Calculations on HfZr2SnO8 (hafnium zirconium tin oxide) in C222, #21 with MACE-MPA-0+D3(BJ) (machine-learned potential) yield a shear modulus (Hill average) of 31.93 GPa, a Young's modulus (Hill average) of 89.79 GPa, a Poisson's ratio (Hill average) of 0.406, a longitudinal speed of sound in a polycrystal of 5.877 km/s, a transverse speed of sound in a polycrystal of 2.339 km/s and an elastic Debye temperature of 324.2 K.
Calculations on La2Ru6InSi3 (lanthanum ruthenium indium silicide) in Pmm2, #25 with PBEsol yield a lattice constant a of 3.722 Å, a lattice constant b of 5.578 Å, a lattice constant c of 10.03 Å, a density of 8.642 g/cm³, a mean distance to the nearest neighbour of 2.570 Å and a shortest distance from La to its first shell of neighbours of 3.132 Å.
With PBE+D3, we obtain for InTe (indium telluride) in Fm-3m, #225 a density of states within about 0.2 eV of the Fermi level of 0.480 states/eV per atom.
With r²SCAN, we obtain for ScGe2GaTe5 in P3m1, #156 (remark: doubtful: it includes the strain energy of another functional's geometry) a formation energy of -0.43 eV per atom.
With PBE, we obtain for Sc3InN4 (scandium indium nitride) in C2/m, #12 (-1% biaxial strain in the (001) plane) a volume of 11.7 Å³ per atom.
With MACE-MPA-0 (machine-learned potential), we obtain for YB6 (yttrium boride) in Pm-3m, #221 a longitudinal speed of sound in a polycrystal of 8.008 km/s, a transverse speed of sound in a polycrystal of 3.705 km/s and an elastic Debye temperature of 577.8 K. In experiments on YB6 (Pm-3m), the Debye temperature is 706 K (CaB6-type cubic, single crystal, calorimetric, low-temperature specific heat).
Calculations on Ga3BAs4 in P-43m, #215 with PBE yield a calculated smallest direct gap of 0.574 eV.
With HSE06, we obtain for a two-dimensional structure of As2Sb2SeTe5 (remark: doubtful) an ionization potential of 4.92 eV.
Calculations on SiSn in R-3m with GFN1-xTB (tight binding) (remark: without LO-TO splitting) yield a highest zone-center phonon frequency of 482 cm⁻¹.
With GFN1-xTB (tight binding), we obtain for PdNi3Si4 (palladium nickel silicide) in Pm, #6 (remark: doubtful: it relaxed to a cell whose proportions differ from the given one's by over 8%) a volume of 14.4 Å³ per atom.
With r²SCAN, we obtain for Mn3Rh2O8 (manganese rhodium oxide) in Cmce, #64 a largest spin moment on one atom of 3.940 μB.
With PBE, we obtain for rhombohedral Sb in R-3m, #166 (+1% biaxial strain in the (0001) plane) an energy relative to the unstrained cell of 1.661 meV/atom and a mean in-plane stress, positive in tension of 0.871 GPa.
With PBE, we obtain for Mg3Cd3SeTe5 in P3m1, #156 (+3% shear strain between [11-20] and [1-100]) a mean distance to the nearest neighbour of 2.787 Å, a shortest distance from Cd to its first shell of neighbours of 2.691 Å and a longest distance from Cd to its first shell of neighbours of 2.868 Å.
With LDA, we obtain for InGa3Sb2N6 in P3m1, #156 (remark: doubtful: it includes the strain energy of another functional's geometry) a formation energy of -0.11 eV per atom.
With PBEsol, we obtain for RuFeS4 (ruthenium iron sulfide) in P2/m, #10 (+1.5% biaxial strain in the (010) plane, other dimensions held) (remark: doubtful) a mean electronic relative permittivity of 20.19 and a long-wavelength refractive index (mean over directions) of 4.494.
Calculations on LaScO3 (lanthanum scandium oxide) in C2/m, #12 with PBEsol yield a mean electron effective mass of 1.02 electron masses.
Calculations on Al3B5N8 in Imm2, #44 with vdW-DF-C09 yield a mean electron effective mass of 0.84 electron masses.
Calculations on the Rh-Ni-Ag-Al compound Rh2NiAgAl12 in I4/mmm, #139 with PBEsol yield a volume of 15.0 Å³ per atom.
Calculations on a two-dimensional structure of CuTe2Br (on the lattice of CuTe2Cl) with HSE06 yield an ionization potential of 5.79 eV.
Calculations on a two-dimensional structure of CrSBr (+1.2% uniaxial strain in its plane, at right angles to a shortest lattice vector) with PBE+U yield a net magnetic moment of 1.00 μB per atom.
With PW91, we obtain for SnSi4C5 in R3m, #160 a mean electron effective mass of 0.40 electron masses.
Calculations on WMoO6 in P4/mmm with PET-MAD-S 1.6 (machine-learned potential) yield a lowest optical phonon at the zone centre (negative if imaginary) of -339.8 cm⁻¹.
With PBEsol, we obtain for the Cd-Sm-Pd compound CdSmPd in P-62m, #189 a density of 9.190 g/cm³, a mean distance to the nearest neighbour of 2.891 Å, a lattice constant a of 7.492 Å, a lattice constant c of 4.117 Å and a mean distance from the Sm site to its 11 nearest neighbours of 3.218 Å.
With PBEsol, we obtain for a two-dimensional structure of ZrSnSe4 (zirconium tin selenide) (+1% uniaxial strain along a shortest lattice vector, other dimensions held) a work function of 5.88 eV.